Calculated properties

Formula, Space group, System, Functional, Remark, Result, expt.
ordered Mg0.25Cd0.25Zn0.5S, P3m1, 2 + 2 superlattice, PBEsol, -, ρ 3.848 g cm⁻³; average nearest-neighbour interatomic distance 2.362 Å; lattice parameter along the a axis 3.912 Å; c 25.77 Å; mean nearest-neighbour (NN) distance of cadmium for a coordination number of 4 2.482 Å; mean nearest-neighbour (NN) distance of magnesium for a coordination number of 4 2.422 Å, -
ordered Ba0.5Sr0.5Mo0.5W0.5O3, P4mm, 1 + 1 superlattice, PW91, -, DOS within ~0.4 eV of EF 0.355 states/eV per atom, -
CoCuAl2, P4/mmm, -, PW91, -, DOS within ~0.4 eV of EF 0.409 states/eV per atom; spin polarisation near the Fermi level 1.01 %; largest local spin magnetic moment μ_spin 0.417 μ_B, -
Fe2CoNiB4, Pm, 1 + 1 superlattice, PBE, -, magnetization M 0.2 μB/atom, -
SnBiSbS4, -, "two-dimensional structure, two layers, turned 180°, S over a deeper S", PBE, doubtful, electron affinity χ 5.1 eV, -
AlSb, F-43m, -, PBE, -, bulk elastic modulus 49 GPa, "bulk modulus = 59.3 GPa (sphalerite, 300 K, from elastic constants, ultrasonic wave propagation)"
Bi2SSe2, -, "two-dimensional structure, two layers, parallel, Se over S", PBE+D3(BJ), -, ionization potential 5.6 eV, -
rock salt AgCl, -, -, GW (G₀W₀@PBE), -, calculated bandgap energy 2.1 eV, "band gap = 3.2 eV (rock-salt, 300 K, indirect)"
ZnInPS, R3m, -, PBEsol, -, lattice parameter along the a axis 4.009 Å; c 19.44 Å; ρ 4.478 g cm⁻³; average nearest-neighbour interatomic distance 2.390 Å; mean nearest-neighbour (NN) distance of indium for a coordination number of 4 2.491 Å, -
palladium platinum nickel germanide (PdPtNi2Ge4), Pm, 2 + 2 superlattice, PBEsol, doubtful: it includes the strain energy of another functional's geometry, enthalpy of formation -0.4 eV atom⁻¹, -
Al3Ga3P2As2Sb2, Pc, 2 + 2 superlattice, PBE, doubtful, electron effective mass 0.16 m0, -
ThCr2Si2-type SrCo2P2, -, -, TPSS, -, magnetization M 0.2 μB/atom, -
ordered HfGe0.5Si0.5O4, I-4, -, PBE, -, volume per atom 10 Å^3/atom, -
SbGaSe2Te, -, "sheet, two layers, parallel, Se over Se", PBE+D3(BJ), -, lattice parameter along the a axis 3.928 Å; average nearest-neighbour interatomic distance 2.763 Å; separation of the outermost nuclei along the surface normal 16.08 Å; centre-to-centre interlayer spacing 9.457 Å, -
alpha-Cr, -, -, LDA, -, DOS within ~0.4 eV of EF 0.737 states/eV per atom; intraband plasma frequency ωp (isotropic average) 7.738 eV; direction-averaged ρλ 5.337 10⁻¹⁶ Ω m², -
Cs4PdPtC4, P-3m1, 2 + 2 superlattice, r²SCAN, -, volume per atom 29 Å^3/atom, -
gallium aluminum oxide (GaAlO3), Cm, -, r²SCAN, doubtful: it includes the strain energy of another functional's geometry, enthalpy of formation -2.7 eV atom⁻¹, -
intermetallic VW, P4/nmm, 2 + 2 superlattice, PBE, -, ρ 13.20 g cm⁻³; average nearest-neighbour interatomic distance 2.659 Å; lattice parameter along the a axis 3.097 Å; c 6.160 Å; mean nearest-neighbour (NN) distance of vanadium for a coordination number of 8 2.659 Å; mean nearest-neighbour (NN) distance of tungsten for a coordination number of 8 2.696 Å, -
Ir, -, -, PBE, -, volume per atom 15 Å^3/atom, volume = 14.15 Å³/atom (diffraction)
ordered Mg0.5Cd0.25Zn0.25Se, C2/m, -, r²SCAN, -, volume per atom 21 Å^3/atom, -
HfSiO4, Cmmm, -, PBE, -, electron effective mass 0.51 m0, -
molybdenum selenide (MoSe2), -, two-dimensional structure, LDA, -, ionization potential 5.6 eV, -
sodium lanthanum titanium oxide (NaLaTi2O6), P4/mmm, -, LDA, doubtful: it includes the strain energy of another functional's geometry, enthalpy of formation -3.4 eV atom⁻¹, -
Hf2Zr2NbVN6, P3m1, 1 + 1 superlattice, r2SCAN+rVV10, not the ground state, magnetization M 0.0 μB/atom, -